DFT results

Q: What does PBE give for Co3PdGeSi3 (space group R3)?
A: The energy of formation is -0.39 eV/atom.

Q: What does PBE give for TiO2 (titanium dioxide) (space group P3221, no. 154)?
A: The calculated band gap is 3.33 eV.
Experiment gives TiO2 (phase not stated) a band gap of 3.0 eV (298 K).

Task: estimate the PBEsol result for SrZn2Sb2 (space group P-3m1) (at 6 GPa).
Answer: volume 23.8 Å³/atom
In the lab, SrZn2Sb2 (P-3m1) at ambient pressure shows a volume of 27.06 Å³/atom (diffraction).

Q: What does PBEsol give for CuLiNa6S4 (space group C2/m, no. 12) (remark: doubtful)?
A: The hole mass (harmonic mean over directions) is 2.344 m_e.

Task: estimate the PBE result for Sm4FeCd (space group F-43m).
Answer: energy of formation -0.10 eV/atom

Task: estimate the PBE result for Sn6S3Se2Te (space group P4/mmm, no. 123).
Answer: calculated band gap 0.00 eV

Q: What does PBEsol give for beta-cobalt aluminide (remark: without LO-TO splitting)?
A: The top optical phonon is 341 cm-1.

Q: What does LDA give for 1T-hafnium ditelluride (space group P-3m1, no. 164)?
A: The density of states within about 0.2 eV of the Fermi level is 0.316 states/eV per atom and the mean Fermi velocity is 5.603 10⁵ m/s.

Task: estimate the PET-MAD-S 1.6 (machine-learned potential) result for NbZr2CN2 (space group Immm, no. 71).
Answer: energy of formation -1.48 eV/atom

Q: What does PBE give for NiPtFe (space group I4mm, no. 107) (using the FeCoNi cell parameters)?
A: The mean distance to the nearest neighbour is 2.388 Å and the mean distance from the Pt site to its 14 nearest neighbours is 2.643 Å.

Q: What does PBE give for Al4PAs3 (space group Amm2, no. 38) (+1.5% isotropic strain within the (001) plane)?
A: The energy relative to the unstrained cell is 3.390 meV/atom and the mean in-plane stress, positive in tension is 1.592 GPa.

Q: What does GFN1-xTB (tight binding) give for spinel silicon nitride ((110) in-plane biaxial strain of +1.6%, no out-of-plane cell relaxation)?
A: The calculated band gap is 4.21 eV.
In experiments on unstrained Si3N4 (γ, spinel, Fd-3m), the band gap is 5.05 eV (direct).